DFT results

formula, symmetry, system, functional, remark, average volume per atom [Å3/atom], experiment
monoclinic cesium cyanide, Cc, pressurized to 0.5 GPa, PBEsol, -, 29.4, -
CCl3F3Si, C2/m, +2.4% uniaxial strain along [100], r2SCAN+D3(BJ), -, 21.0, unstrained CCl3F3Si (C2/m): volume = 21.24 Å³/atom (diffraction)
NaAlSi, P4/nmm, -, LDA, -, 19.9, volume = 21.03 Å³/atom (diffraction)
C6H2F4O2, P21/c, at 3 GPa, HSE06+D3, -, 9.3, -
monoclinic Be3Ge4MgP8, C2, "(001) biaxial strain, ε = -0.75%", HSE06, -, 18.3, -
tetragonal uranium iron germanide (UFe2Ge2), I4/mmm, -, MACE-MPA-0 (machine-learned potential), -, 15.9, -
Sc2SnSe, Cmcm, -, SOGGA11, -, 22.9, -
orthorhombic rubidium lithium iodide (Rb4LiI5), Immm, -, r2SCAN, -, 45.9, -
L12 AlPt3, -, "(111) biaxial strain, ε = +2%", optB88-vdW, -, 15.5, -
trigonal titanium molybdenum tantalum carbide (TiMoTaC3), P3m1, -, HSE06, -, 10.3, -
tetragonal lanthanum iron gallium carbide (La2FeGaC), P4/mmm, -, HISS, doubtful, 22.6, -
tetragonal Al2GeO2, I4/mmm, -, BEEF-vdW, -, 13.9, -